Computed values

formula; space group; system; theory; remark; result; experiment
Sr5Nb4O15; P-3c1; -; r2SCAN+D3; -; volume 13.2 Å³ per atom; volume 13.30 Å³/atom (293 K, diffraction)
ceria (CeO2); Fm-3m; -; SCAN; -; formation energy -3.77 eV per atom; formation enthalpy -1088.7 kJ/mol, or -3.7612 eV/atom (298 K)
Bi2Ge3O9; P63/m; -; r2SCANh; -; formation energy -1.65 eV per atom; -
alpha-quartz-type GaAsO4; P3121; -; revTPSS; -; volume 14.3 Å³ per atom; volume 13.63 Å³/atom (293 K, diffraction)
full-Heusler Ni2VSn; -; -; r2SCAN0; -; spin moment of V 2.14 μB; -
LaCuOS; P4/nmm; -; r2SCAN+D4; -; computed band gap 1.93 eV; band gap 3.14 eV (tetragonal layered LaCuOS-type, powder, optical absorption edge)
orthorhombic PdS2; Pbca; -; r²SCAN; -; computed band gap 0.35 eV; band gap 0.7 eV
cubic SiP2O7; Pa-3; -; LDA; without LO-TO splitting; highest zone-center phonon frequency 1355 cm⁻¹; highest zone-centre phonon 1234 cm⁻¹ (cubic, polycrystal, Ag mode, Raman spectroscopy)
rock-salt NaBr; Fm-3m; -; PBE0; -; volume 26.9 Å³ per atom; volume 26.65 Å³/atom (305 K, diffraction)
OsGe2; C2/m; -; r2SCAN+D3; -; "lattice constant a 8.964 Å; lattice constant b 3.096 Å; lattice constant c 7.679 Å; cell angle β 119.19 degrees"; -
LuN; Fm-3m; -; BLYP; -; lattice constant a 4.815 Å; a = 4.76 Å (powder)
2H-WSe2; P63/mmc; -; rev-vdW-DF2; without LO-TO splitting; highest zone-center phonon frequency 300 cm⁻¹; highest zone-centre phonon 310 cm⁻¹ (resonant Raman scattering)
ZrO2; P42/nmc; -; r²SCAN; -; formation energy -3.71 eV per atom; ZrO2 (monoclinic, P21/c): formation enthalpy -3.804 eV/atom
C14 LaOs2; -; -; revTPSS; -; formation energy 0.03 eV per atom; -
Ni3S2; R32; -; r2SCAN0; -; "lattice constant a 6.003 Å; lattice constant c 7.445 Å"; a = 5.746, c = 7.134 Å (heazelwoodite, rhombohedral)
kesterite Cu2ZnGeS4; I-4; on the r2SCAN structure; HSE06; -; computed band gap 1.90 eV; band gap 2.25 eV (single crystal, spectroscopic ellipsometry at room temperature)
RhSn2; I4/mcm; -; rVV10; -; "lattice constant a 6.561 Å; lattice constant c 5.827 Å"; a = 6.398, c = 5.643 Å (CuAl2 type, quenched from above 500 C)
C15 ZrMo2; Fd-3m; -; rev-vdW-DF2; -; "elastic constant C33 263 GPa; elastic constant C44 64.1 GPa; elastic constant C66 64.1 GPa"; -
monoclinic KLuW2O8; -; -; BLYP; -; formation energy -2.69 eV per atom; -
cubic GaV4Se8; -; -; revTPSS; -; volume 20.0 Å³ per atom; volume 20.02 Å³/atom (diffraction)
Bi2MoO6; P21/c; -; revPBE+D3; D3 may have made this false; electronic permittivity 5.60; -
BaMgF4; Cmc21; r2SCAN-D4 optimized structure; r²SCAN; of the electrons alone, at long wavelengths; "refractive index 1.49; birefringence 0.0274"; refractive index 1.4652 (single crystal, at 644.025 nm, middle principal value, 295 K)
UB4; P4/mbm; -; HSE06+D3; -; volume 9.7 Å³ per atom; volume 9.96 Å³/atom (diffraction)
tetragonal V5Si3; -; -; revTPSS; -; "lattice constant a 9.329 Å; lattice constant c 4.679 Å"; a = 9.43 Å (W5Si3 type)
rhombohedral CsGeBr3; R3m; -; r2SCAN0; -; formation energy -1.27 eV per atom; -
rock-salt NaI; -; -; r2SCAN+rVV10; -; formation energy -1.47 eV per atom; formation enthalpy -287.8 kJ/mol (298 K)
AlCl3; C2/m; -; vdW-DF-cx; -; "lattice constant a 5.937 Å; lattice constant b 10.279 Å; lattice constant c 6.222 Å; cell angle β 108.09 degrees"; a = 5.914, b = 10.234, c = 6.148 Å (diffraction structure refinement, on the paper's own axes)
GdScS3; Pnma; -; LAK; -; computed band gap 2.43 eV; band gap 2.1 eV (optical band gap)
In6S7; P21/m; -; r2SCAN+D3; -; "lattice constant a 9.103 Å; lattice constant b 3.884 Å; lattice constant c 17.193 Å; cell angle β 101.80 degrees"; a = 9.088 Å (on the paper's own axes)
cubic SrF2; Fm-3m; -; vdW-DF2; -; "elastic constant C33 115 GPa; elastic constant C44 28.2 GPa; elastic constant C66 28.2 GPa"; C44 30.4 GPa (single crystal)
spinel CuRh2S4; Fd-3m; -; OFR2; -; formation energy -0.53 eV per atom; -
CuSiO3·H2O dioptase; -; -; B3LYP; -; volume 10.2 Å³ per atom; volume 9.99 Å³/atom (diffraction)